Sc2Ni2SnS (R3m), +1% biaxial strain in the (0001) plane by DFT-PBEsol → lattice constant a 4.203 Å, lattice constant c 20.07 Å, density 5.811 g/cm³, mean distance to the nearest neighbour 2.441 Å, shortest distance from S to its first shell of neighbours 2.324 Å, longest distance from S to its first shell of neighbours 2.978 Å
Ca<sub>3</sub>AsSb (Pmm2), (001) plane strained biaxially by +1% by DFT-PBE → lattice constant a 4.841 Å, lattice constant b 5.340 Å, lattice constant c 7.191 Å, density 2.831 g/cm³, mean distance to the nearest neighbour 3.018 Å, shortest distance from As to its first shell of neighbours 2.963 Å
RhCo<sub>2</sub>Ag (P3m1) by DFT-PBEsol → lattice constant a 2.647 Å, lattice constant c 8.565 Å, density 10.50 g/cm³, mean distance to the nearest neighbour 2.497 Å
Hg<sub>2</sub>ZnSeTe<sub>2</sub> (I-4m2) by DFT-PBE → lattice constant a 4.498 Å, lattice constant c 19.16 Å, density 6.860 g/cm³, mean distance to the nearest neighbour 2.711 Å
PtNi<sub>3</sub>Si<sub>4</sub> (Pm), (010) plane strained biaxially by -1.2% by DFT-PBE → lattice constant a 5.225 Å, lattice constant b 3.474 Å, lattice constant c 5.696 Å, density 7.766 g/cm³, mean distance to the nearest neighbour 2.316 Å, shortest distance from Ni to its first shell of neighbours 2.255 Å
In2TeSe (R3m), at 8 GPa by r2SCAN+D3(BJ) → lattice constant a 3.962 Å, lattice constant c 24.03 Å, density 6.652 g/cm³, mean distance to the nearest neighbour 2.653 Å, shortest distance from Se to its first shell of neighbours 2.600 Å, longest distance from Se to its first shell of neighbours 2.600 Å
Bi<sub>3</sub>SbS<sub>3</sub>Te<sub>3</sub> (R3m) by PBE+D3(BJ) → lattice constant a 4.161 Å, lattice constant c 57.42 Å, density 7.103 g/cm³, mean distance to the nearest neighbour 2.914 Å, shortest distance from Bi to its first shell of neighbours 2.752 Å, longest distance from Bi to its first shell of neighbours 3.214 Å
Ta<sub>2</sub>Si (I4/mcm), (001) plane strained biaxially by +1.5% by DFT-PBEsol → lattice constant a 6.236 Å, lattice constant c 4.986 Å, density 13.36 g/cm³, mean distance to the nearest neighbour 2.595 Å, shortest distance from Si to its first shell of neighbours 2.493 Å, longest distance from Si to its first shell of neighbours 2.646 Å [experimental value: unstrained Ta2Si (C16, I4/mcm): a = 6.142, c = 5.029 Å; unstrained Ta2Si (I4/mcm): density = 13.54 g/cm³ (X-ray)]
L12 HfRh<sub>3</sub>, under 20 GPa by DFT-PBEsol → lattice constant a 3.801 Å, density 14.74 g/cm³, mean distance to the nearest neighbour 2.688 Å, shortest distance from Rh to its first shell of neighbours 2.688 Å, longest distance from Rh to its first shell of neighbours 2.688 Å, change in volume -6.623 % [experimental value: HfRh3 (Cu3Au type, Pm-3m) at ambient pressure: a = 3.916 Å]
tetragonal WSi2 (I4/mmm), -2% biaxial strain in the (001) plane by DFT-PBE → lattice constant a 3.164 Å, lattice constant c 7.927 Å, density 10.05 g/cm³, mean distance to the nearest neighbour 2.595 Å, shortest distance from W to its first shell of neighbours 2.595 Å, longest distance from W to its first shell of neighbours 2.648 Å [experimental value: unstrained WSi2 (tetragonal, I4/mmm): a = 3.211 Å, density = 9.87 g/cm³ (theoretical density)]
paraelectric LiNbO<sub>3</sub> by DFT (LDA) → lattice constant a 5.130 Å, lattice constant c 13.56 Å, density 4.767 g/cm³, mean distance to the nearest neighbour 1.936 Å, shortest distance from O to its first shell of neighbours 1.928 Å, longest distance from O to its first shell of neighbours 1.968 Å [experimental value: a = 5.138, c = 13.499 Å (diffraction); LiNbO3 (R3c): density = 4.635 g/cm³ (single crystal, 298 K, stoichiometric composition)]
Si<sub>3</sub>C<sub>2</sub> (R3m), (0001) plane strained biaxially by -1.5% by rev-vdW-DF2 → lattice constant a 3.081 Å, lattice constant c 42.65 Å, density 3.077 g/cm³, mean distance to the nearest neighbour 1.924 Å, shortest distance from C to its first shell of neighbours 1.619 Å, longest distance from C to its first shell of neighbours 1.902 Å
Cd5Zn2SSe6 (R3m), +3% biaxial strain in the (10-10) plane by DFT-PBEsol → lattice constant a 4.112 Å, lattice constant c 74.30 Å, density 5.335 g/cm³, mean distance to the nearest neighbour 2.548 Å, shortest distance from S to its first shell of neighbours 2.549 Å, longest distance from S to its first shell of neighbours 2.570 Å
Ta<sub>4</sub>VN<sub>5</sub> (P-6m2), (0001) plane strained biaxially by +1.6% by DFT (r2SCAN) → lattice constant a 2.958 Å, lattice constant c 14.12 Å, density 13.11 g/cm³, mean distance to the nearest neighbour 2.207 Å, shortest distance from Ta to its first shell of neighbours 2.220 Å, longest distance from Ta to its first shell of neighbours 2.240 Å
MgCdTe2 (P3m1), -0.75% biaxial strain in the (0001) plane by DFT-PBEsol → lattice constant a 4.541 Å, lattice constant c 7.510 Å, density 4.852 g/cm³, mean distance to the nearest neighbour 2.788 Å, shortest distance from Mg to its first shell of neighbours 2.777 Å, longest distance from Mg to its first shell of neighbours 2.795 Å
ordered Mg<sub>0.5</sub>Cd<sub>0.5</sub>Se (P6<sub>3</sub>mc) by DFT-PBE → lattice constant a 4.315 Å, lattice constant c 14.06 Å, density 4.314 g/cm³, mean distance to the nearest neighbour 2.620 Å
MnFeAs2O6 (Cm), +1% biaxial strain in the (001) plane by DFT-PBE → lattice constant a 5.912 Å, lattice constant b 5.615 Å, lattice constant c 8.091 Å, density 4.428 g/cm³, mean distance to the nearest neighbour 1.863 Å, shortest distance from As to its first shell of neighbours 1.839 Å
Mo3ReS4Te4 (Pm), at 1 GPa by r2SCAN+D3(BJ) → lattice constant a 5.936 Å, lattice constant b 3.277 Å, lattice constant c 12.88 Å, density 7.383 g/cm³, mean distance to the nearest neighbour 2.515 Å, shortest distance from S to its first shell of neighbours 2.389 Å
InGaO3 (I4/mcm), at 6 GPa by DFT-PBE → lattice constant a 5.431 Å, lattice constant c 7.345 Å, density 7.130 g/cm³, mean distance to the nearest neighbour 1.992 Å, shortest distance from O to its first shell of neighbours 1.836 Å, longest distance from O to its first shell of neighbours 2.236 Å
MoSi<sub>7</sub>C<sub>8</sub> (R3m), +0.5% uniaxial strain parallel to [0001] by DFT (r2SCAN) → lattice constant a 3.086 Å, lattice constant c 62.24 Å, density 3.773 g/cm³, mean distance to the nearest neighbour 1.896 Å, shortest distance from Mo to its first shell of neighbours 2.012 Å, longest distance from Mo to its first shell of neighbours 2.122 Å
ordered PdGe<sub>0.5</sub>Si<sub>0.5</sub> (Pmn2<sub>1</sub>), +1.5% uniaxial strain parallel to [001] by DFT-PBEsol → lattice constant a 3.415 Å, lattice constant b 5.715 Å, lattice constant c 6.248 Å, density 8.538 g/cm³, mean distance to the nearest neighbour 2.468 Å, shortest distance from Si to its first shell of neighbours 2.431 Å
Mg<sub>2</sub>ZnO<sub>3</sub> (C2/m) by DFT-PBE → lattice constant a 5.245 Å, lattice constant b 9.078 Å, lattice constant c 5.235 Å, density 4.581 g/cm³, mean distance to the nearest neighbour 2.123 Å, β of the conventional cell 109.6 °
RbAuSe (Cmcm) by DFT-PBEsol → lattice constant a 6.762 Å, lattice constant b 8.361 Å, lattice constant c 6.788 Å, density 6.255 g/cm³, mean distance to the nearest neighbour 2.760 Å, shortest distance from Rb to its first shell of neighbours 3.434 Å [experimental value: a = 6.782, b = 8.332, c = 6.744 Å (diffraction, on the paper's own axes)]
SnPtS<sub>2</sub>Se<sub>2</sub>, atomically thin sheet by DFT-PBE → lattice constant a 3.714 Å, lattice constant b 6.411 Å, mean distance to the nearest neighbour 2.492 Å, height between the outermost atoms 3.125 Å, shortest distance from Sn to its first shell of neighbours 2.591 Å, longest distance from Sn to its first shell of neighbours 2.706 Å
NiAg<sub>2</sub>Hg (C2/m), (100) plane strained biaxially by -1.6% by DFT-PBE → lattice constant a 10.63 Å, lattice constant b 2.936 Å, lattice constant c 4.669 Å, density 11.65 g/cm³, mean distance to the nearest neighbour 2.700 Å, shortest distance from Hg to its first shell of neighbours 2.758 Å
WRuO4 (Cmmm), at 8 GPa by DFT-PBEsol (remark: doubtful) → lattice constant a 6.718 Å, lattice constant b 6.787 Å
Ru<sub>3</sub>Ni (P-6m2), (0001) plane strained biaxially by +1% by DFT-PBE → lattice constant a 2.724 Å, lattice constant c 8.332 Å, density 11.22 g/cm³, mean distance to the nearest neighbour 2.603 Å, shortest distance from Ni to its first shell of neighbours 2.595 Å, longest distance from Ni to its first shell of neighbours 2.724 Å
SiO<sub>2</sub> (Pna2<sub>1</sub>), +2.4% uniaxial strain parallel to [001] by DFT-PBEsol → lattice constant a 5.065 Å, lattice constant c 5.151 Å, density 2.178 g/cm³, mean distance to the nearest neighbour 1.629 Å, shortest distance from O to its first shell of neighbours 1.629 Å, longest distance from O to its first shell of neighbours 1.632 Å [experimental value: unstrained SiO2 (hexagonal): density = 2650 kg/m³ (298 K)]
Be<sub>3</sub>ZnO<sub>4</sub> (Amm2) by DFT-PBE → lattice constant a 2.799 Å, lattice constant b 6.794 Å, lattice constant c 7.273 Å, density 3.756 g/cm³, mean distance to the nearest neighbour 1.669 Å, shortest distance from Zn to its first shell of neighbours 1.897 Å
K6MnO4 (P63mc), spins ferromagnetic by DFT-PBEsol → lattice constant a 8.453 Å, lattice constant c 6.514 Å, density 2.913 g/cm³, mean distance to the nearest neighbour 2.367 Å
ordered Ga<sub>0.5</sub>Al<sub>0.5</sub>Sb (P-4m2) by DFT-PBE → lattice constant a 4.405 Å, lattice constant c 6.215 Å, density 4.685 g/cm³, mean distance to the nearest neighbour 2.695 Å
NdCrSe<sub>3</sub> (Pnma) by DFT-PBE → lattice constant a 8.041 Å, lattice constant b 3.949 Å, lattice constant c 13.85 Å